Simulation summary

r2SCAN+rVV10 gives K5OCl in C2/c, monoclinic a V/N of 38.5 Å³/atom.
r²SCAN predicts that TiNbRe2 in Fm-3m, cubic has a V/N of 15.6 Å³/atom.
r2SCAN+rVV10 gives RuSbAs in Pmn21 a V/N of 18.9 Å³/atom.
PBEsol gives Ta2NbNi2RuB4 in Pmm2 a V/N of 10.5 Å³/atom.
r²SCAN gives BaPb2Si3O9 in C2/c a V/N of 15.9 Å³/atom.
HSE06 predicts that MgI2 in P4_2/mnm, tetragonal has a V/N of 35.3 Å³/atom. Experimentally, MgI2 (P-3m1) has a volume of 34.18 Å³/atom (150 K, diffraction).
r2SCAN+rVV10 predicts that PdIn in P6/mmm, hexagonal has a V/N of 20.0 Å³/atom.
r²SCAN predicts that Lu6RhN4 in I4/mmm has a V/N of 15.5 Å³/atom.
r2SCAN+rVV10 gives Hg2BeTe3 in Cc, monoclinic a V/N of 29.9 Å³/atom.
r²SCAN gives Tm3O4F in C2/m, monoclinic a V/N of 14.0 Å³/atom.
r²SCAN predicts that BaLaMgAuO6 in R3 has a V/N of 13.0 Å³/atom.
vdW-DF3-opt2 gives Na4Bi3 in Pmmm a V/N of 28.2 Å³/atom.
r²SCAN predicts that InSnO2 in I4/mmm has a V/N of 18.1 Å³/atom.
r²SCAN predicts that La6YCd in P-6, hexagonal has a V/N of 34.7 Å³/atom.
r2SCAN+rVV10 gives CuZnSn in F-43m, cubic a V/N of 17.8 Å³/atom.
r2SCAN+U predicts that RbCuO2 in Cmcm, orthorhombic has a V/N of 19.4 Å³/atom. In the lab, it shows a volume of 19.50 Å³/atom (diffraction).
r²SCAN gives DyCuAl in P-62m, hexagonal a V/N of 18.8 Å³/atom.
r2SCAN+U gives TlCuO in Cccm a V/N of 19.7 Å³/atom.
r²SCAN predicts that monoclinic Cr3Te4 has a V/N of 25.1 Å³/atom.
r²SCAN gives full-Heusler Co2MnGa a V/N of 11.4 Å³/atom.
r2SCAN+D3 gives Te2Se in C2 a V/N of 31.5 Å³/atom.
r2SCAN+rVV10 gives RbZnBrCl2 in Pnma a V/N of 29.1 Å³/atom.
r²SCAN gives PrNiSbO6 in P312, trigonal a V/N of 12.8 Å³/atom.
PBEsol predicts that Hf3SnO8 in P-43m has a V/N of 11.0 Å³/atom.
r2SCAN+rVV10 gives GaAlSb2 in R3m a V/N of 28.9 Å³/atom.
r²SCAN predicts that Y4CON2 in R-3m, rhombohedral has a V/N of 15.0 Å³/atom.
r2SCAN+rVV10 predicts that K6PdH2 in P-3m1, trigonal has a V/N of 46.8 Å³/atom.
r²SCAN gives Al4Ge2SiBS4 in P3m1, trigonal a V/N of 20.3 Å³/atom.
r²SCAN predicts that Zr3TeSe2 in P-62m has a V/N of 21.5 Å³/atom.
r2SCAN+rVV10 predicts that Te3Se4 in R-3m has a V/N of 25.9 Å³/atom.
r²SCAN predicts that Mg2Si5O12 in Ima2, orthorhombic has a V/N of 14.4 Å³/atom.
r²SCAN predicts that Au7InGa3Rh3O14 in R3, rhombohedral has a V/N of 12.7 Å³/atom.